Computed values

DFT (r2SCAN) gives HfV2Mn3 (P4/mmm, No. 123) (remark: doubtful) an average volume per atom of 15 Å^3/atom.
DFT (r2SCAN) predicts that Li2Na2STe (P4mm, No. 99) has an average volume per atom of 23 Å^3/atom.
HSE06+D3(BJ) gives InGaO3 (Cmc21) an average volume per atom of 12 Å^3/atom. In experiments on InGaO3 (P63/mmc), the volume is 11.42 Å³/atom (diffraction).
HSE06+D3 gives HgO (P3221) (+1.6% uniaxial strain along [0001]) an average volume per atom of 17 Å^3/atom. Experimentally, unstrained HgO (Imm2) has a volume of 16.13 Å³/atom (diffraction).
DFT (r2SCAN) predicts that Ba2HfZrO6 (Fm-3m) has an average volume per atom of 15 Å^3/atom.
DFT (LDA) gives MgAg2GeSe4 (I-4, No. 82) an average volume per atom of 25 Å^3/atom.
MACE-MPA-0 (machine-learned potential) gives Na3UO4 (I4/mmm, No. 139) an average volume per atom of 14 Å^3/atom.
SevenNet-l3i5 (machine-learned potential) gives TaAl (Immm, No. 71) an average volume per atom of 18 Å^3/atom.
DFT (r2SCAN) predicts that W2TaNbC4 (Pmmm, No. 47) has an average volume per atom of 11 Å^3/atom.
DFT (r2SCAN) gives YCo3B2 (P6/mmm, No. 191) (under an applied pressure of 15 GPa) an average volume per atom of 10 Å^3/atom. Experimentally, YCo3B2 (P6/mmm) at ambient pressure has a volume of 11.18 Å³/atom (diffraction).
hybrid DFT (HSE06) gives Cu2Ga2SeS3 (C2) an average volume per atom of 20 Å^3/atom.
DFT (r2SCAN) predicts that TiFeCoGa (F-43m, No. 216) has an average volume per atom of 12 Å^3/atom.